compound  symmetry  system  method  remark  total magnetic moment per atom [μB/atom]  observed
3R-AgNiO₂  -  -0.8% uniaxial strain along [11-20]  PBE  -  0.23  -
ordered GdGa₁.₂Al₁.₈  R3̄m, rhombohedral  -  PBE+U  -  0.35  -
Fe1 Ni3  R3̄m, rhombohedral  -  PBEsol  -  1.07  Fe1 Ni3 (Pm-3m): saturation moment per atom 1.183 μB (magnetic induction)
CoNiO2  P4/mmm  -  r2SCAN  not the ground state  1.20  -
MnFeNi  I4mm  -  PBEsol  -  0.00  -
Pt1 Se2 Te2 Ti1  P3̄m1, trigonal  at 1 GPa  HSE06  -  0.03  -
Mn2 Mo1 Ru4 Zr1  R3̄m, rhombohedral  +1.5% biaxial strain in the (0001) plane, other dimensions held  PBEsol  -  1.01  -
Co1 Pd1  P6̄m2, hexagonal  on the lattice of CoAg  PBEsol  -  1.11  unstrained Co1 Pd1 (phase not stated): saturation moment per atom 1.16 μB
Ni5 Sc1  P6/mmm, hexagonal  +2.4% biaxial strain in the (10-10) plane  PBE  -  0.25  -
Fe8 Ge3 Mn4 Si1  R3̄m, rhombohedral  -  PBE  -  0.00  -
Li2MgMn3O8  R-3m  -0.8% biaxial strain in the (0001) plane  PBEsol  -  0.64  Li2MgMn3O8 (P4332): net moment 0.643 μB/atom (roughly, at 1.8 K, by magnetisation measurements, on a polycrystal)
CoNiCuAl3  P4mm  -  PBEsol  -  0.06  -
Mn3InN  Pm-3m  -  PBEsol  -  0.65  saturation moment per atom 0.618 μB (perovskite, ferromagnetic, per Mn atom)
Bi1 Fe1 O3  R3c, rhombohedral  +2% biaxial strain in the (10-10) plane, other dimensions held  HSEsol  -  1.00  Bi1 Fe1 O3 (perovskite): saturation moment per atom 0.01 μB (in a saturating field, 5 K, weak ferromagnetism of canted antiferromagnet, epitaxial film, SQUID magnetometry)
Co1 Mn1  P4/mmm, tetragonal  -3% biaxial strain in the (110) plane, other dimensions held  WC  -  0.30  -
F3 Li1 Mn1  R3̄, rhombohedral  -  r2SCAN  -  0.00  -
FeBr3  R-3  -  r2SCAN+rVV10  -  0.00  -
MnCoNi6  P4/mmm  -  LDA  -  0.51  -
S1 Se3 Sn1 V1  -  two-dimensional (2D) nanosheet  PBE  -  0.13  -
HfVO4  Pc  +1.5% biaxial strain in the (010) plane, other dimensions held  PBEsol  -  0.17  -
Co8GeSi7  Pm  -  r2SCAN  -  0.23  -
Fe2 Ni1 Pd1  Pmm2, orthorhombic  -  PBEsol  -  1.60  -
Ba1 Cr2 O6 Sr1  Fm3̄m, cubic  -  vdW-DF2  -  0.00  -
Nb1 Ni3  Pm3̄m, cubic  -  RPBE  -  0.17  -
Mn1 O4 Ti2  Fd3̄m, cubic  +1% uniaxial strain along [001]  PBEsol  -  0.53  -
Co1 Cu3  R3̄m, rhombohedral  -4.5% biaxial strain in the (11-20) plane, other dimensions held  vdW-DF2  -  0.39  -
Ca1 Fe1 O6 Sr1 Ta1  F4̄3m, cubic  -  SCAN  -  0.50  -
Al4 Co1 Pt1 Rh2  Cmmm, orthorhombic  -  r2SCAN  -  0.16  -
As2 B1 Mn4  P6̄2m, hexagonal  -  PBE  -  1.24  -
NaLiMn2S4  Pmm2  +1% biaxial strain in the (001) plane, other dimensions held  PBE  not the ground state  1.00  -
MnPtGa  P63/mmc  -2.4% biaxial strain in the (0001) plane  optB86b-vdW  -  1.13  unstrained MnPtGa (P63/mmc): saturation moment per atom 1.1 μB (single crystal, 2 K, SQUID-VSM magnetometry)
Fe6PtAu  P4/mmm  -  LDA  -  1.92  -